Computed values

Calculations on Y3ZnGa2 [Cmcm] with r2SCAN meta-GGA yield a volume of 23.8 Å³ per atom. Calculations on Yb2V2O7 [Fd-3m] with r2SCAN meta-GGA yield a volume of 11.1 Å³ per atom. Calculations on KIn7Nb8F48 [R-3] with r2SCAN meta-GGA yield a volume of 19.0 Å³ per atom. With r2SCAN meta-GGA, we obtain for Cu3PSe4 [I-42m] a volume of 20.4 Å³ per atom. Measurements on Cu3PSe4 (Pmn21) find a volume of 20.39 Å³/atom (diffraction).